Calculated properties

## K2Ca2Si2O7 (space group P63/mmc)
HSE06 results
calculated minimum direct energy gap: 4.42 eV

## La3Ni3Sn4 (space group I-43d), (411) surface, no spin
r2SCAN results
E_surf: 1.0 J/m^2

## La2Ru (space group R-3m), no spin
r2SCAN results
atomic volume: 31 Å3/atom

## wurtzite aluminum nitride
r2SCAN results
mass per unit volume: 3.28 g/cm³
signed distance to the hull of all other phases (positive above): -1634 meV per atom
cohesive energy per atom: 5.83 eV/atom
experimental value: density 3.26 g/cm³ (2H), cohesive energy 5.76 eV per atom (heats of formation)

## V3GaC (space group Cmcm), antimony dissolved at low concentration
r2SCAN results
enthalpy of solution of Sb: 0.16 eV
enthalpy of solution of Sb at saturation: 0.80 eV
relaxation volume of the Sb solute: 6.3 Å3

## CaGa2Al2 (space group I4/mmm)
r2SCAN results
atomic volume: 20 Å3/atom
experimental value: volume 20.16 Å³/atom (diffraction)

## trinickel silicide (space group I-4)
r2SCAN results
mass per unit volume: 7.79 g/cm³
signed distance to the hull of all other phases (positive above): 80 meV per atom
cohesive energy per atom: 5.01 eV/atom
density of states at the Fermi level: 0.62 per eV per atom
experimental value: Ni3Si (cubic, Pm-3m): density 7.9 g/cm³

## Ba3CaRu2O9 (space group P63/mmc)
HSE06 results
calculated minimum direct energy gap: 2.74 eV

## Zr2Co2Zn(210) (space group P4/mbm)
r2SCAN results
E_surf: 1.9 J/m^2

## AcMg3Zn2 (space group P6/mmm)
r2SCAN results
mass per unit volume: 5.03 g/cm³
signed distance to the hull of all other phases (positive above): 12 meV per atom
cohesive energy per atom: 2.13 eV/atom
density of states at the Fermi level: 0.66 per eV per atom

## Ta3TeI7 (space group P63mc)
HSE06+D3 results
atomic volume: 30 Å3/atom

## TaBSe (space group R-3m)
r2SCAN+D4 results
mass per unit volume: 9.88 g/cm³
signed distance to the hull of all other phases (positive above): -30 meV per atom
density of states at the Fermi level: 0.16 per eV per atom

## Ag5SiO4 (space group Pnnm)
r2SCAN, without spin-orbit coupling, at 300 K results
electron density-of-states effective mass: 1.16 mₑ
hole density-of-states effective mass: 1.73 mₑ

## MoAl35As18P18 (space group Pm)
r2SCANh results
remark: the magnetic order is undecided
net magnetization: 0.0 Bohr magnetons per atom

## GeSiO4 (space group P3121), ion: Cu, by: interstitial, directions: 1
a search for hops corrected in HSE06 (with a learned potential, which alone relaxed some or all structures) results
copper interstitial migration energy along the most favorable pathway (HSE06): 0.107 eV

## C15 LaRu2 (space group Fd-3m), compare: mixture
PBEsol against the same mixture relaxed again results
formation energy with respect to competing phases (PBEsol): 14 meV per atom